First-principles data

With MACE-MPA-0 (machine-learned potential), we obtain for TiV₅Cr₂ [No. 139] an atomic volume of 13.2 A^3/atom.
Calculations on Na₂MnSiSe₄ [No. 81] (-0.5% biaxial strain in the (100) plane) with PBEsol yield an atomic volume of 25.3 A^3/atom.
Calculations on Rb₅AgO₂Te [No. 123] with PBEsol yield an atomic volume of 33.3 A^3/atom.
With PBEsol, we obtain for Pu2Pt2Ga [P4/mbm] (remark: not the ground state) an atomic volume of 20.5 A^3/atom.
With HSE12s, we obtain for LaCuO3 [Pm-3m] an atomic volume of 11.1 A^3/atom. Experiment gives LaCuO3 (P4/mmm) a volume of 11.59 Å³/atom (diffraction).
Calculations on Ga₂Si₂S₅O [No. 8] with SevenNet-l3i5 (machine-learned potential) yield an atomic volume of 18.8 A^3/atom.
With SevenNet-0 (machine-learned potential), we obtain for MgCrCo₂B₄ [No. 47] an atomic volume of 8.8 A^3/atom.
Calculations on AuAsSe [No. 11] (at 6 GPa) with r2SCAN yield an atomic volume of 19.3 A^3/atom.
Calculations on ordered GeSe₀.₆Te₀.₄ [No. 166] with MACE-MPA-0 (machine-learned potential) yield an atomic volume of 24.3 A^3/atom.
With PBEsol, we obtain for RuIr₃O₈ [No. 71] an atomic volume of 10.5 A^3/atom.
With GFN1-xTB (tight binding), we obtain for ordered Hf₀.₂₅Ti₀.₇₅S₂ [No. 12] an atomic volume of 18.5 A^3/atom.
With MACE-MPA-0 (machine-learned potential), we obtain for Cr2PdS6 [P-31m] (at 2 GPa) (remark: doubtful: it relaxed to a cell whose proportions differ from the given one's by over 8%) an atomic volume of 17.7 A^3/atom.
With PBEsol, we obtain for Cu2GeS3 [Imm2] (+1.5% biaxial strain in the (100) plane) an atomic volume of 18.4 A^3/atom.
With LDA, we obtain for RbClF [No. 139] an atomic volume of 22.6 A^3/atom.
Calculations on H₈Ni₃P₂O₁₂ [No. 14] with PBEsol yield an atomic volume of 8.1 A^3/atom.
Calculations on ordered SrHf₀.₅Ti₀.₅O₃ [No. 123] (at 5 GPa) with r²SCAN+D3(BJ)-ATM yield an atomic volume of 12.6 A^3/atom.